L12 ScGa3 in Pm-3m, -1.5% biaxial strain in the (111) plane | DFT (PBEsol) | resistivity ρ at 300 K: 11.6 uOhm cm
gallium nitride (GaN), -3% axial strain in the [0001] direction | r2SCAN+D3(BJ) | total energy per atom referenced to zero strain: 11.67 meV/atom | uniaxial stress (tension positive): -10.37 GPa
hcp Zn in P63/mmc, at 15 GPa | BLYP | ρ0λ within the basal plane: 10.09 10⁻¹⁶ Ω m² | (ρλ)_c: 7.704 10⁻¹⁶ Ω m²
cubic barium fluoride in Fm-3m, no. 225 | SCAN | mean atomic volume: 19.6 Å³ per atom [experimental value: volume 19.86 Å³/atom (diffraction)]